Calculated properties

AlGaN₂ (P3m1) was studied in SCAN, where its theoretical band gap equals 3.47 eV. Within LDA, Nb₆AlSb (Pm3̄) is found to have a formation energy of -0.23 eV per atom. Experiment gives SiO2 (amorphous, fused silica) at ambient pressure a band gap of 8.9 eV. Within GW (G0W0 from PBEsol), alpha-cristobalite silica (at p = 6 GPa) is found to have a theoretical band gap of 8.98 eV. Zr₂S₃Se (Imm2) was studied in MACE-MPA-0 (machine-learned potential), where its lowest optical phonon at the zone centre (negative if imaginary) equals 39.65 cm⁻¹. CaPbTi₂O₆ (P4mm) was studied in MACE-MPA-0 (machine-learned potential), where its volume equals 13.7 Å³ per atom. W₄S₃Se₄Te (Cm) was studied in PBE0@PBE, where its theoretical smallest direct gap equals 2.393 eV. IrPtSi2 (Pmn21) was studied in PBEsol, where its density of states within about 0.2 eV of the Fermi level equals 0.130 states/eV per atom. TiSn₃Se₈ (R3̄m) was studied in WC (remark: doubtful: it includes the strain energy of another functional's geometry), where its formation energy equals -0.52 eV per atom. Within PET-OMAD-S (machine-learned potential), NaZnP (P4/nmm) (uniaxially strained by -3% along [001]) is found to have an energy relative to the unstrained cell of 3.640 meV/atom and a uniaxial stress, positive in tension of -2.180 GPa. Within SCAN, HfSnGe₂O₈ (Cmmm) is found to have a hole mass (harmonic mean over directions) of 1.532 m_e. As measured, unstrained ZrSi (Pnma) has a volume of 17.41 Å³/atom (diffraction). α-ZrSi (Pnma) (-0.8% biaxial strain in the (001) plane) was studied in PBEsol, where its volume equals 17.1 Å³ per atom. Ag₃PS₄ (silver thiophosphate) (I4̄2m) was studied in PET-MAD-S 1.6+D3(BJ) (machine-learned potential), where its formation energy equals -0.30 eV per atom. Within PET-OMat-S (machine-learned potential), CaCu5-type ThNi₅ is found to have a shear modulus (Hill average) of 68.47 GPa, a Young's modulus (Hill average) of 179.7 GPa, an elastic constant C11 of 245.9 GPa, an elastic constant C12 of 126.4 GPa, an elastic constant C13 of 103.7 GPa and an elastic constant C33 of 274.7 GPa. Within PET-OMat-S (machine-learned potential), CaTiCl5 (C2/c) (+1.5% uniaxial strain along [001]) is found to have an energy relative to the unstrained cell of 0.971 meV/atom and a uniaxial stress, positive in tension of 0.756 GPa. BaCoFeAs₂ (I4̄m2) was studied in MACE-MPA-0 (machine-learned potential) (remark: without LO-TO splitting), where its highest zone-center phonon equals 266 cm⁻¹. CoNi₂Al₆ (I4/mmm) was studied in SevenNet-0 (machine-learned potential), where its formation energy equals -0.49 eV per atom. NiSi (F-43m) was studied in LDA (remark: doubtful: it includes the strain energy of another functional's geometry), where its energy relative to the P213 structure equals 824.6 meV/atom. Within PBE+D3(BJ), BiSeI (bismuth selenoiodide) (Pnma) (uniaxially strained by -0.8% along [010]) is found to have an energy relative to the unstrained cell of 0.279 meV/atom and a uniaxial stress, positive in tension of -0.341 GPa. Within MACE-MPA-0 (machine-learned potential), WMo (Cmme) is found to have a bulk modulus of 341 GPa. When unstrained ZrSiO4 (amorphous) is measured, the band gap is 6.0 eV. ZrSiO₄ (zirconium silicate) (P321) (constrained to the GeSiO₄ lattice) was studied in PBE0@PBE, where its theoretical band gap equals 6.90 eV. Within PET-MAD-S 1.6 (machine-learned potential), LiCuIn₂ (F4̄3m) (remark: without LO-TO splitting) is found to have a highest zone-center phonon of 257 cm⁻¹. cubic rubidium telluride was studied in PBEsol, where its shear modulus (Hill average) equals 5.68 GPa, its Young's modulus (Hill average) equals 14.85 GPa, its elastic constant C11 equals 21.12 GPa, its elastic constant C12 equals 8.62 GPa and its elastic constant C44 equals 5.33 GPa. Sn₃Si₅C₄Ge₄ (P3m1) (at p = 10 GPa) was studied in MS2, where its density of states within about 0.4 eV of the Fermi level equals 0.154 states/eV per atom. Within EAM (force field), Mo3Al (Fm-3m) (remark: without LO-TO splitting) is found to have a highest zone-center phonon of 270 cm⁻¹. Within PBEsol, WMoSi (P3m1) is found to have a density of 11.53 g/cm³, a mean distance to the nearest neighbour of 2.618 Å, a lattice constant a of 2.856 Å, a lattice constant c of 6.276 Å and a mean distance from the Si site to its 6 nearest neighbours of 2.622 Å. Y₄Pd₄GaBi (P4/m) was studied in WC, where its theoretical band gap equals 0.00 eV. Cd₃Zn₃Se₂Te₄ (P3m1) was studied in PET-MAD-S 1.6 (machine-learned potential), where its bulk modulus equals 44 GPa. CaMg2AsBi (P3m1) was studied in PET-OMAD-S (machine-learned potential), where its shear modulus (Hill average) equals 26.87 GPa, its Young's modulus (Hill average) equals 66.46 GPa, its elastic constant C11 equals 80.08 GPa, its elastic constant C12 equals 30.97 GPa, its elastic constant C13 equals 24.35 GPa and its elastic constant C33 equals 63.19 GPa. RbPbI₂Br (Pmmm) was studied in PBE0@PBE, where its theoretical smallest direct gap equals 3.576 eV. In₄AlGa₃N₇P (Pm) (biaxial ε∥ = +4.5%, (001) plane) was studied in PET-MAD-S 1.6 (machine-learned potential), where its energy relative to the unstrained cell equals 39.74 meV/atom and its mean in-plane stress, positive in tension equals 9.631 GPa. Experiment gives BaFe2S4 (I4/m) a = 7.678, c = 5.292 Å (β). barium monoferrite (BaFe₂S₄) was studied in PBE, where its lattice constant a equals 7.757 Å, its lattice constant c equals 5.214 Å, its density equals 3.994 g/cm³, its mean distance to the nearest neighbour equals 2.366 Å, its shortest distance from S to its first shell of neighbours equals 2.204 Å and its longest distance from S to its first shell of neighbours equals 2.204 Å. Within MACE-MPA-0 (machine-learned potential), Al₅P₂As₃ (I4̄m2) (uniaxially strained by -1% along [100]) is found to have a volume of 22.1 Å³ per atom.